1. Cu2Ag2In3Sn (Pmm2): PET-OMat-S (machine-learned potential) transverse speed of sound in a polycrystal 1.416 km/s, elastic Debye temperature 174.4 K
2. K2SbNbO6 (Pmm2), Va_Sb^0, 40-atom supercell, referenced to the pure elements: r2SCAN+rVV10 (remark: doubtful: it includes the strain energy of another functional's geometry) formation energy 12.75 eV
3. L10 AgAu: EAM (force field) shear modulus (Hill average) 34.50 GPa, Young's modulus (Hill average) 95.48 GPa, energy of mixing from Au and Ag in the Fm-3m structure 1.001 meV/atom
4. ordered InSe0.5S0.5, Sb_Se in a sheet, 1-in-9 replacement: WC (remark: doubtful) work function 5.94 eV
5. Ge5Si7 (P3m1), Ge_Si^0 (site 4 of 7), cell size N_atoms = 48: PBE0@PBE (remark: doubtful: the k-points may have missed a band edge, or a crossing of bands) computed widest gap near the Fermi level 1.643 eV, computed gap between filled and empty levels 1.643 eV
6. α-HGaO2 (Pnma): revTPSS computed band gap 3.74 eV [experiment: HGaO2 (α, Pnma): optical gap = 5.27 eV (direct allowed transition, sol-gel dip-coated film on quartz, UV-VIS absorption)]
7. ordered CdS0.5Se0.5 (11-20) surface (P3m1), 8.6 Å thick: revPBE+D3(BJ) electron affinity 4.10 eV
8. MnRhP4 (P2/m): DFT-PBE density of states within about 0.4 eV of the Fermi level 0.307 states/eV per atom, spin polarisation near the Fermi level -8.02 %, largest spin moment on one atom 0.086 μB
9. Cs2SnBrCl2I3 (Cm): DFT (r2SCAN) (remark: doubtful: it includes the strain energy of another functional's geometry) formation energy -1.45 eV per atom
10. WTi3C4 (R-3m), Va_C^0 (next to 3 Ti and 3 W), 32-atom supercell, referenced to the pure elements: DFT-PBEsol formation energy 0.11 eV
11. RuFe (Pm-3m): DFT-PBE lattice constant a 2.960 Å, density 10.05 g/cm³, mean distance to the nearest neighbour 2.564 Å, shortest distance between two atoms 2.564 Å
12. HInO2 (100) surface (Pmn21), 5.0 Å thick: PBE0@PBE ionization potential 7.79 eV
13. HfSeTe, Cl substituting for Te in a sheet, 25% Cl: DFT-PBEsol (remark: doubtful) work function 4.55 eV
14. magnesium titanate (C2/m): DFT (LDA) (remark: doubtful: it includes the strain energy of another functional's geometry) formation energy -3.11 eV per atom [experiment: MgTiO3 (R-3): formation enthalpy = -1570 kJ/mol (298 K, Kubaschewski's thermochemical tables)]
15. ordered Cd0.2Hg0.8Se (100) surface (I-4m2), 6.6 Å thick: AM05 ionization potential 5.37 eV
16. CsCl-type SiCo (Pm-3m): DFT-PBE largest spin moment on one atom 0.622 μB